Simulation summary

Q: What does DFT-r2SCAN give for MnRbCsF6 [F-43m]?
A: The largest local magnetic moment (spin contribution) is 2.777 μB.

Q: What does DFT (LDA) give for ordered Hf0.5Ti0.5NbO4 [Cmm2] (-1.5% uniaxial strain along [001])?
A: The largest local magnetic moment (spin contribution) is 0.001 μB.

Task: estimate the DFT-PBE result for Ni7Ca3Si4 [Pnnm].
Answer: largest local magnetic moment (spin contribution) 0.000 μB

Q: What does PBE+U give for CoRh3Li4O8 [P-1]?
A: The largest local magnetic moment (spin contribution) is 2.710 μB.

Q: What does DFT-r2SCAN give for FeTiLa2O6 [P4/mmm] (at 5 GPa) (remark: doubtful)?
A: The largest local magnetic moment (spin contribution) is 2.557 μB.

Q: What does rSCAN give for Cr4AlCuS8 [F-43m]?
A: The largest local magnetic moment (spin contribution) is 2.788 μB.
In the lab, Cr4AlCuS8 (F-43m) shows an ordered moment of 2.2 μB (for Cr, 2 K, powder neutron diffraction).

Q: What does DFT-HSE06 give for CrAuS2 [R-3m] (remark: not the ground state)?
A: The largest local magnetic moment (spin contribution) is 2.836 μB.

Q: What does DFT-r2SCAN give for MnTiCd2O6 [P4/mmm]?
A: The largest local magnetic moment (spin contribution) is 2.766 μB.

Q: What does DFT-r2SCAN give for AlFeBi2O6 [P4/mmm] (remark: doubtful)?
A: The largest local magnetic moment (spin contribution) is 3.693 μB.

Q: What does optB88-vdW give for chromium phosphorus tetrasulfide (CrPS4) [C2/m] (spins alternating (110) planes)?
A: The largest local magnetic moment (spin contribution) is 2.852 μB and the energy relative to the FM-initialized state is 10.72 meV per Cr atom.
As measured, CrPS4 (C2/m) has an ordered moment of 2.8 μB (for Cr, 3 K, neutron powder diffraction).

Task: estimate the DFT-r2SCAN result for MnCdLiF6 [C2/c].
Answer: largest local magnetic moment (spin contribution) 3.750 μB

Task: estimate the r²SCAN+rVV10 result for chromium orthoniobate (CrNbO4) [I-4m2] (-0.5% biaxial strain in the (110) plane).
Answer: largest local magnetic moment (spin contribution) 2.847 μB